Simulation summary

## delta1-MoN
PBEsol results
cell volume per atom: 10 A^3/atom
experiment: MoN (P63mc): volume = 10.01 Å³/atom (diffraction)

## Sc2O (scandium oxide) (P4/nmm)
TM results
cell volume per atom: 15 A^3/atom

## BaCuO2 (Cmmm)
r2SCAN results
cell volume per atom: 15 A^3/atom

## ScInN2 (scandium indium nitride) (R-3m), at p = 15 GPa
BLYP results
cell volume per atom: 12 A^3/atom